Calculations on the yttrium tungsten oxide YWO4 (No. 65) with r2SCAN yield a Debye temperature from elastic wave velocities of 464.7 K.
With vdW-DF2, we obtain for the gold tin antimonide Au2SnSb (No. 187) a mean atomic volume of 28.5 Å³/atom.
Calculations on C20H12N4NiS8 (No. 2) (pressurized to 4 GPa) with HISS yield a calculated bandgap of 0.00 eV.
Calculations on Sn3S5Te (No. 156) with r²SCAN+D3(BJ) yield a mean atomic volume of 24.4 Å³/atom.
Calculations on the Mg-Y-Pt compound Mg2Y2Pt3 (No. 166) with r2SCAN yield an electronic DOS in a window of about ±0.2 eV centered on the Fermi energy of 0.466 states/eV per atom.
With SevenNet-l3i5+D3(BJ) (machine-learned potential), we obtain for C5H8BrIN2OSe (P-1) (remark: without LO-TO splitting) a highest Γ-point phonon frequency of 3275 cm⁻¹.
Calculations on SbS (No. 194) with PET-OMat-S (machine-learned potential) yield a mean atomic volume of 22.9 Å³/atom.
With PBEsol, we obtain for double perovskite NbLaCa2O6 (+0.5% strain applied along the [001] axis) (remark: doubtful) a harmonic mean of the directional hole effective masses of 3.362 m₀.
With PET-MAD-S 1.6 (machine-learned potential), we obtain for YRuIr (Imma) (-2.4% biaxial strain in the (001) plane) a mean atomic volume of 17.5 Å³/atom.
With PET-OMAD-S (machine-learned potential), we obtain for the strontium copper oxide SrCu2O2 (No. 141) (under biaxial strain of +1.5% in the (110) plane) a strain energy of 2.412 meV per atom and a direction-averaged in-plane stress σ_ip (positive for tension) of 1.872 GPa.
Calculations on trigonal iron thiogallate (AFM, alternating (10-10) planes) with rev-vdW-DF2 yield a mean atomic volume of 19.8 Å³/atom. As measured, FeGa2S4 (P-3m1) has a volume of 19.91 Å³/atom (diffraction).
With PET-OMat-S (machine-learned potential), we obtain for the iron palladium selenide FePdSe4 (No. 2) a bulk modulus B_0 of 96 GPa.
With rVV10, we obtain for C10H8N6 (No. 4) (pressurized to 1 GPa) a calculated bandgap of 3.58 eV.
With MS-PBEl, we obtain for the cobalt platinum gallium germanide Co2PtGaGe (No. 38) (pressurized to 6 GPa) a net spin moment of 0.00 Bohr magnetons per atom.
With r2SCAN, we obtain for the titanium nickel silicide TiNi6Si (No. 123) a second-order elastic constant C33 of 312.1 GPa, a second-order elastic constant C44 of 149.6 GPa, a ν (Hill average) of 0.294, a polycrystalline longitudinal sound velocity of 6.730 km/s, an isotropic aggregate V_S of 3.633 km/s and a Debye temperature from elastic wave velocities of 544.8 K.
With v2-sregTM, we obtain for manganese tetraboride (No. 58) (+0.75% strain applied along the [001] axis) a calculated bandgap of 0.00 eV.